First-principles data

Q: What does r²SCAN with spin–orbit coupling give for orthorhombic Mn2CoSi [Pmmm, No. 47]?
A: The magnetic anisotropy constant is 0.31 MJ/m³, the magnetic anisotropy energy is 0.031 meV per magnetic atom, the magnetic anisotropy field is 1.5 T, the magnetic hardness parameter is 1.18 and the bound on the energy product is 56 kJ/m³.

Q: What does r²SCAN+rVV10 give for a vertical BiTeI/Cu2WS4 heterostructure of monolayers?
A: The interface dipole is -0.021 eV.

Q: What does r²SCAN with HSE06 band edges give for Al on top of AlGaSb2 (001) (remark: this method failed a lab check: a barrier's change between two contacts on one III–V crystal; this method failed a lab check: a barrier's change between two nitrides or other such compounds on Si or Ge)?
A: The electron barrier is 0.54 eV and the hole barrier is 0.31 eV.

Task: estimate the r²SCAN with spin–orbit coupling result for orthorhombic CsSrFeF6 [Imma, No. 74].
Answer: orbital moments (spins along b, Fe) 0.011 μB and orbital moments (spins along c, Fe) 0.011 μB

Q: What does r²SCAN with spin–orbit coupling give for monoclinic CrPd8Au2 [C2/m, No. 12]?
A: The orbital moments (spins along [−0.02 0 1], Cr) is 0.036 μB and the orbital moments (spins along b, Cr) is 0.038 μB.

Q: What does r²SCAN with HSE06 band edges give for the point defect La_Ba in tetragonal Ba3ZnON2 [P4/mmm, No. 123] (lattice site 2h, frac. coords 0.5 0.5 0.28, in the growth limit where the defect forms most readily) (remark: further charges may be stable)?
A: The formation energy with Fermi level in mid gap is -0.16 eV.

Q: What does r²SCAN+rVV10 give for orthorhombic Ba6TeS4 [Cmcm, No. 63]?
A: The net moment is 0.00 μB per atom.

Q: What does r²SCAN with HSE06 band edges give for the point defect Cu_Sc in 3R-CuScO2?
A: The transition level above valence band (-1/-2) is 2.08 eV and the transition level below conduction band (-1/-2) is 1.52 eV.

Q: What does DFT-r2SCAN give for monoclinic Sr3CaAu2 [C2/m, No. 12]?
A: The net moment is 0.01 μB per atom.

Q: What does r²SCAN with HSE06 band edges give for the point defect Sb_Ge in cubic Bi4Ge3O12 [I-43d, No. 220]?
A: The classical barrier to nonradiative capture (electron capture at charge 0) is 0.17 eV.

Q: What does DFT-r2SCAN give for RbOsV2O8 [P-1]?
A: The sizes of spin moments (with spin-orbit coupling, Os) is 1.16 μB.

Q: What does DFT-r2SCAN give for cubic CaAg3Rh4O12 [Im-3, No. 204]?
A: The spin wave stiffness is 196 meV Å² and the exchange stiffness is 0.32 pJ/m.

Q: What does DD-RSH-CAM give for the point defect V_S in tetragonal TbSF [P4/nmm, No. 129] (remark: further charges may be stable; 4f levels left out)?
A: The transition level above valence band (+2/+1) is 2.37 eV and the transition level below conduction band (+2/+1) is 0.27 eV.

Task: estimate the r²SCAN+U+rVV10 result for CoAu2F8 [C2/m].
Answer: field gradient Vzz (Au) -25.5 ×10²¹ V/m² and field gradient's asymmetry (Au) 0.30

Q: What does DFT-r2SCAN give for trigonal Am2O2Cl [P-3m1, No. 164]?
A: The lowest plasmon is 13.29 eV and the width of hyperbolic range is 0.00 eV.

Task: estimate the r²SCAN+rVV10 result for triclinic C24H16Cu4N30 [P-1, No. 2].
Answer: layer net moment 4 μB per formula unit

Q: What does DFT-r2SCAN give for tetragonal Ni2CuAgN [P4/mmm, No. 123] (remark: metallic, and in good metals electrons carry most of the heat)?
A: The bulk over shear modulus is 2.68, the longitudinal sound speed is 5.65 km/s, the transverse sound speed is 2.82 km/s, the mean sound speed is 3.17 km/s, the Debye temperature is 422 K and the minimum lattice thermal conductivity is 1.3 W/(m K).

Q: What does r²SCAN shifted to the HSE06 gap give for Na2CeBiS4 [P2/m]?
A: The refractive index at long wavelengths is 2.29, the electronic permittivity is 5.26, the refractive index at 589 nm is 2.38, the birefringence at long wavelengths is 0.153, the birefringence at 589 nm is 0.183 and the Abbe number is 19.

Q: What does r²SCAN+rVV10 give for Ni(ClO4)2 [R-3] (at 300 K)?
A: The frequency below which heat is carried (50%) is 63 cm-1.

Task: estimate the DFT-r2SCAN result for the 197Au Mössbauer parameters of tetragonal La2Pt4AuSi3 [P-4m2, No. 115].
Answer: quadrupole splitting (Au) 1.44 mm/s, field gradient Vzz (Au) 13.6 ×10²¹ V/m² and field gradient's asymmetry (Au) 0.00

Task: estimate the r²SCAN+rVV10 result for hexagonal Tl2AgAuTe2 [P-6m2, No. 187].
Answer: quadrupole coupling size (Au) 422 MHz and highest NQR line (Au) 211 MHz

Q: What does r²SCAN with spin–orbit coupling give for tetragonal Na3AuO2 [P4_2/mnm, No. 136] (remark: The holes are so heavy that they may hop rather than move in bands, which the calculation assumes)?
A: The undoped conductivity over relaxation time (a, 900 K) is 5.1e-05 ×10¹⁸ per Ω m s and the undoped conductivity over relaxation time (c, 900 K) is 5.7e-05 ×10¹⁸ per Ω m s.

Task: estimate the r²SCAN with spin–orbit coupling result for orthorhombic V2Mn [Cmcm, No. 63].
Answer: orbital moments (spins along b, Mn) 0.011 μB and orbital moments (spins along a, Mn) 0.012 μB

Q: What does r²SCAN+rVV10 give for a film of W5Si3 (101) on AlPO4 (10-10)?
A: The interface dipole is 1.18 eV.

Task: estimate the DFT-r2SCAN result for MnIrO4 [I41md].
Answer: Curie Weiss temperature 56 K

Task: estimate the DFT-r2SCAN result for MgPtAuZn [I-4m2].
Answer: field gradient Vzz (Pt) 7.34 ×10²¹ V/m² and field gradient's asymmetry (Pt) 0.00

Q: What does DFT-r2SCAN give for monoclinic Ta2RuPt [C2/m, No. 12]?
A: The field gradient Vzz (Pt) is -8.50 ×10²¹ V/m² and the field gradient's asymmetry (Pt) is 0.45.

Task: estimate the r²SCAN+rVV10 and r²SCAN result for CuPS4 [C2/c].
Answer: hole polaron mass 2.7 m_e

Task: estimate the DFT-r2SCAN result for trigonal Ba3YHf2O9 [P-3m1, No. 164].
Answer: spin wave stiffness 618 meV Å² and exchange stiffness 1.1 pJ/m

Q: What does r²SCAN with spin–orbit coupling give for orthorhombic ScCo2B4 [Immm, No. 71]?
A: The magnetic anisotropy constant is 0.61 MJ/m³ and the magnetic anisotropy energy is 0.12 meV per magnetic atom.

Q: What does DFT (LDA) give for rhombohedral GeTe?
A: The isotropic shear modulus is 35.6 GPa, the isotropic Young's modulus is 85.2 GPa, the isotropic Poisson's ratio is 0.197, the elastic constant C11 is 113 GPa, the elastic constant C12 is 19.1 GPa and the elastic constant C13 is 27.9 GPa.
In experiments on it, the shear modulus is 23.4 GPa (ultrasonic pulse-echo time of flight), the Young's modulus is 50.9 GPa (resonant ultrasound spectroscopy at room temperature) and the Poisson's ratio is 0.27 (resonant ultrasound spectroscopy at room temperature).

Q: What does r²SCAN+rVV10 give for Sr2Au2Sb [Immm]?
A: The quadrupole coupling size (Au) is 496 MHz and the highest NQR line (Au) is 255 MHz.